DFT results

PBEsol predicts that CsBrF6 [R-3] has a V/N of 18.4 Å3/atom. Experimentally, it has a volume of 17.48 Å³/atom (diffraction).